DFT results

Formula  Space group  System  Functional  Computed energy gap [eV]  lab value
rhombohedral Ba3 Lu4 O9  R32, no. 155  -2% biaxial strain parallel to (0001)  mBEEF  4.07  unstrained Ba3 Lu4 O9 (R3): band gap = 5.64 eV (powder, diffuse reflectance)
Ga2Al2N3As  P3m1  at 5 GPa  r²SCAN-L  0.00  -
orthorhombic K4 Li2 Na2 Se1 Te3  Fmm2, no. 42  -  AK13  5.38  -
GaAl4Sb5  I-4m2  -  r²SCAN0  2.21  Al0.8Ga0.2Sb (alloy, F-43m): band gap = 1.49 eV (300 K, cast ingot, p-type 8.6e17 to 2.8e18 cm-3, optical)
orthorhombic Co1 Ni1 Ru1 W1  Pmmm, no. 47  (001)-plane biaxial strain: +3%, cell clamped out of plane  GGA-PBEsol  0.00  -
tetragonal Al1 In1 Mg1 Se4  I-4, no. 82  +0.5% biaxial strain parallel to (110)  DD-RSH-CAM  3.32  -
tetragonal C1 Ti1 V1  I41md, no. 109  -  r²SCAN+SOC  0.00  -
Y2O2IBr  C2/m  -  HSE06+D3(BJ)  3.52  -